Simulation summary

Formula  Space group  Case  measured  Theory  Remark  Result
rock-salt SnTe  -  +3% uniaxial strain along [110]  unstrained SnTe (Fm-3m): volume 31.11 Å³/atom (diffraction)  BLYP  -  atomic volume 36.4 Å³/atom
TiPdGe  P-62m  -  a = 6.603, c = 3.7 Å (293 K, diffraction)  DFT-r2SCAN  -  unit cell dimension a 6.593 angstrom; lattice constant c 3.716 angstrom; calculated density 8.080 g/cm3; average nearest-neighbor distance ⟨d_NN⟩ 2.562 angstrom; average bond length from Pd to its 4 closest atoms 2.502 angstrom
CdHOBr  P6_3mc  -  -  DFT-HSE06  -  calculated direct gap E_g,dir 2.876 eV
KNa4CuO2Se  P4/mmm  -3% uniaxial strain along [001]  -  DFT-HSE06  -  calculated direct gap E_g,dir 3.058 eV
Ba2CuAuO4  P4/mmm  -3% biaxial strain in the (100) plane, other dimensions held  -  DFT-PBEsol  doubtful  magnetization M 0.00 μB per atom
Sr2LaSi6  P6/mmm  -  -  PET-OMat-S (machine-learned potential)  -  K_0 52 GPa
NiCo2Cd3  P4/mmm  -  -  DFT-PBEsol  -  frequency of the lowest Γ-point optical mode (negative values denote imaginary frequencies) 101.4 1/cm
Cu2AgC3N3S3  Cm  -  -  HSE03  -  K_0 35 GPa
Zr2Rh3Si  R-3m  -  -  PBEsol+DMFT  -  long-time d-shell moment in the paramagnet (maximum over sites) 0.031 μ_B; instantaneous d-shell moment (maximum over sites) 1.222 μ_B; ratio of the quasiparticle effective mass to the band mass 1.036
In2BiSbO8  Immm  -  -  HISS+SOC  -  average electron effective mass 0.25 m0
ZrRhAs  F-43m  -  -  RPA@r2SCAN  -  formation energy from the elements -1.07 eV atom⁻¹
Co2PtPdSi2  P4mm  +1.5% uniaxial strain along [110]  -  DFT-HSE06  -  atomic volume 12.5 Å³/atom
half-Heusler NbIrSn  -  -0.8% biaxial strain in the (001) plane  -  DFT-PBEsol  -  strain-induced change in total energy 2.480 meV atom⁻¹; average of the two in-plane principal stresses (tension taken as positive) -2.265 GPa
VPbO2  R-3m  +1% uniaxial strain along [1-100]  -  PBEsol+U  -  average DOS within approximately ±0.2 eV of the Fermi level 0.439 states/eV per atom; mean Fermi velocity ⟨v_F⟩ 3.725 10⁵ m/s; spin polarisation of the electronic states near the Fermi level 82.60 %; highest spin moment of any atom 1.801 μ_B
Ca2ThS4  Cmmm  -1.5% uniaxial strain along [001]  -  r2SCAN+D3(BJ)-ATM  without LO-TO splitting  highest optical phonon frequency at Γ 290 1/cm
Sc2S2Te  R3m  -  -  rVV10  -  frequency of the lowest Γ-point optical mode (negative values denote imaginary frequencies) 67.15 1/cm
CaPdRhGe2  I-4m2  -  -  MS-B86bl  -  atomic volume 18.3 Å³/atom
BeCu2I4  I-42m  -  -  TM  -  atomic volume 28.2 Å³/atom
Ti2Zn2InGa  P-6m2  -  -  DFT-HSE06  -  average DOS within approximately ±0.2 eV of the Fermi level 0.175 states/eV per atom
γ-TeO2  -  -1.2% uniaxial strain along [100]  -  DFT-r2SCAN  -  longest Te–X distance (X = first-shell neighbor) 2.184 angstrom; mean ε_trans 0.150 %
Mg3ZnSi2S8  R-3m  -  -  AM05  -  calculated energy band gap 0.79 eV
CaTl2O2  R-3m  -  -  HSEsol  -  calculated energy band gap 2.29 eV
SrMg3Ag2  P6/mmm  -  -  HSE12  -  calculated energy band gap 0.00 eV
Cs2VI3F  Immm  -  -  DFT-r2SCAN  -  atomic volume 37.2 Å³/atom